Compound; Space group; System; Method; Result; measured
WMoCSi; Pmm2, orthorhombic; N-on-C substitution (N(C)), doped with 25% nitrogen, biaxially strained by +0.5% in the ordered crystal's own (100) plane; DFT-PBE; "unit cell dimension a 2.922 Å; unit-cell parameter b 3.075 Å; c 5.801 Å; average of the 6 shortest interatomic distances from the doping site 2.235 Å; relative variation of the volume per atom -0.393 %"; -
wurtzite GaN; -; -; DFT (r2SCAN); "unit cell dimension a 3.183 Å; c 5.184 Å"; a = 3.19, c = 5.18 Å (2H)
alpha-PbO2-type GeO2; Pbcn; -; DFT-PBE; "unit cell dimension a 4.375 Å; unit-cell parameter b 5.411 Å; c 4.840 Å; density ρ 6.064 g cm⁻³; mean nearest-neighbour distance 1.899 Å; minimum interatomic distance 1.899 Å"; GeO2 (argutite, P42/mnm): density 6.28 g/cm³ (from X-ray cell)
WGeSi; -; thin film exposing the (001) face, ~12 Å thick ({110} of the parent tetragonal lattice); DFT-PBEsol; "unit cell dimension a 4.609 Å; unit-cell parameter b 8.012 Å; mean nearest-neighbour distance 2.561 Å; height difference Δz between the highest and lowest atoms 9.707 Å"; -
orthorhombic tridymite (SiO2); C2221; -; DFT-PBEsol; "unit cell dimension a 5.001 Å; unit-cell parameter b 8.876 Å; c 8.316 Å; density ρ 2.162 g cm⁻³; mean nearest-neighbour distance 1.615 Å; minimum interatomic distance 1.610 Å"; a = 5.034, b = 8.755, c = 8.212 Å (diffraction, on the paper's own axes), density 2.26 g/cm³ (α-tridymite)
NbP; I4₁md, tetragonal; -; DFT (r2SCAN); "unit cell dimension a 3.341 Å; c 11.44 Å"; a = 3.334, c = 11.373 Å (single crystal, single-crystal X-ray diffraction)
In₅AlAs₄P₂; Pmm2, orthorhombic; Sn-on-In substitution (Sn(In)) (site 2 of 3), 1-in-10 replacement; DFT (r2SCAN); "unit cell dimension a 4.205 Å; unit-cell parameter b 12.83 Å; c 5.966 Å; average of the 4 shortest interatomic distances from the doping site 2.655 Å; relative variation of the volume per atom 1.267 %"; -
MgZnSi₂O₆; R3, rhombohedral; vanadium-on-Si substitution (site 1 of 2), 7.14% V doping; DFT-PBEsol; "unit cell dimension a 4.772 Å; c 13.70 Å; average of the 6 shortest interatomic distances from the doping site 1.911 Å; relative variation of the volume per atom 0.875 %"; -
MgCd₄ZnSe₆; Pm, monoclinic; Te-on-Se substitution (Te(Se)) (site 2 of 6), 1-in-12 replacement; DFT (LDA); "unit cell dimension a 7.298 Å; unit-cell parameter b 4.206 Å; c 10.33 Å; average of the 4 shortest interatomic distances from the doping site 2.728 Å; relative variation of the volume per atom 1.724 %"; -
InGa₂PAs₂; Imm2, orthorhombic; S-on-As substitution (S(As)), 25% S doping; DFT (r2SCAN); "unit cell dimension a 4.119 Å; unit-cell parameter b 12.14 Å; c 5.733 Å; average of the 4 shortest interatomic distances from the doping site 2.521 Å; relative variation of the volume per atom 1.263 %"; -
InGaSeTe; R3m, rhombohedral; Sb-on-Se substitution (Sb(Se)), ε_biaxial = -2.4%, strain plane (0001) in the ordered-cell basis, doping level 1/7; PBE+D3(BJ); "unit cell dimension a 3.962 Å; c 24.99 Å; average of the 3 shortest interatomic distances from the doping site 2.758 Å; relative variation of the volume per atom -1.356 %"; -
SnMoS₄; P6̄m2, hexagonal; Ta-on-Mo substitution (Ta(Mo)), 1-in-4 replacement; PBE+D3(BJ); "unit cell dimension a 3.388 Å; c 11.82 Å; average of the 6 shortest interatomic distances from the doping site 2.482 Å; relative variation of the volume per atom 0.655 %"; -